crystal	symmetry	system	method	remark	result	experimental value
gallium phosphide	P6$_{3}$/mmc, no. 194	-	GGA-PBEsol	doubtful: it includes the strain energy of another functional's geometry	E − E$_{ZB}$ 380.1 meV per atom	-
W$_{2}$CoAsP$_{2}$	C2/m, no. 12	-	GGA-PBE	-	formation energy per atom -0.24 eV per atom	-
BeZn$_{2}$SSe$_{2}$	P3m1, no. 156	-	GGA-PBEsol	-	static k value 9.6	-
Co$_{5}$AgCu$_{2}$	Pm, no. 6	biaxial ε$_{∥}$ = +0.8%, (100) plane	GGA-PBE	-	mean atomic volume 12.2 A^3/atom	-
In$_{3}$As$_{2}$Sb	P2/m, no. 10	-	LDA (VWN)	-	density of states within about 0.4 eV of the Fermi energy 0.526 states/eV per atom	-
InGaP$_{2}$	P$\bar{4}$m2, no. 115	-	r²SCAN	-	m$_{e}$* 0.11 m0	InGaP2 (alloy, F-43m): electron mass 0.092 m_e (film, optically detected cyclotron resonance)
MoSeTe	P$\bar{6}$m2, no. 187	shear strain of +1.8% between the [11$\bar{2}$0] and [1$\bar{1}$00] directions	HSE06@PBE	-	theoretical bandgap 1.04 eV	-
ThCr2Si2-type Ba122	-	-	GGA-PBEsol	-	mean atomic volume 18.8 A^3/atom	volume 20.43 Å³/atom (293 K, diffraction)
Cu$_{3}$PTe$_{4}$	I$\bar{4}$2m, no. 121	biaxial ε$_{∥}$ = +1%, (100) plane	MACE-MPA-0 (machine-learned potential)	-	elastic strain energy 0.910 meV per atom; half-trace of the in-plane stress tensor (compression negative) 0.551 GPa	-
sodium niobate	R3c, no. 161	-	HSE06@PBE	-	theoretical bandgap 4.58 eV	NaNbO3 (Pbcm): band gap 3.48 eV
wurtzite GaN	P63mc	-1.2% uniaxial strain along [1-100]	PET-OMAD-S (machine-learned potential)	without LO-TO splitting	top zone-centre optical mode 677 cm⁻¹	unstrained GaN (P63mc): highest zone-centre phonon 692 cm⁻¹ (300 K, inelastic x-ray scattering)
tin monoxide	-	ultrathin sheet	r²SCAN	-	EA 2.37 eV	-
Ir$_{2}$Co$_{3}$Ni	C2/m, no. 12	[001] axis strained uniaxially by -1.2%	GGA-PBEsol	-	lattice parameter a 11.04 Å; unit cell dimension b 2.591 Å; lattice parameter c 5.041 Å; density 14.62 g/cm³; average nearest-neighbor distance 2.485 Å; smallest first-neighbour distance of iridium 2.468 Å	-
In$_{3}$AlN$_{4}$	Cm, no. 8	biaxial ε$_{∥}$ = +1.5%, (001) plane	r²SCAN	-	theoretical bandgap 0.72 eV	-
K3LiO2	Pn-3m	-	HSE	-	theoretical bandgap 2.96 eV	-
3R-copper aluminum oxide	-	biaxial ε$_{∥}$ = +0.8%, (0001) plane	GGA-PBE	-	m$_{e}$* 0.68 m0	-
3R-MoS2	R3m	+2.25% shear strain between [0001] and [11-20]	vdW-DF-cx	doubtful: the differences between the cells may be largely numerical noise or rounding	harmonic mean of the directional hole effective masses 0.689 m0	unstrained MoS2 (2H, P63/mmc): hole mass 0.8 m_e (in the basal plane, 20 K, ARPES)
MoRe	Cmm2, no. 35	-	GGA-PBE	-	density of states within about 0.2 eV of the Fermi energy 0.925 states/eV per atom	-
hexagonal sodium antimonide	P6$_{3}$/mmc, no. 194	-	vdW-DF-cx	-	lowest optical-branch frequency at the BZ center (negative for an imaginary mode) 49.29 cm⁻¹	-
EuCoC4	#55	-	PBE+U	-	mean atomic volume 10.9 A^3/atom	-
rubidium hydrosulfide	P2$_{1}$/m, no. 11	-	GGA-PBEsol	-	theoretical bandgap 3.04 eV	-
Mg5Zn2O7	C2/m	+4.5% uniaxial strain along [010], other dimensions held	r²SCAN	-	harmonic mean of the directional hole effective masses 2.157 m0; elastic strain energy 14.57 meV per atom; σ$_{uniaxial}$ (tensile > 0) 10.05 GPa	-
CdSnO$_{2}$	P4mm, no. 99	at p = 4.5 GPa	TASK	-	harmonic mean of the directional hole effective masses 0.617 m0	-
magnesium metaphosphate	P4$_{2}$/mnm, no. 136	-	GGA-PBE	-	formation energy per atom -1.78 eV per atom	-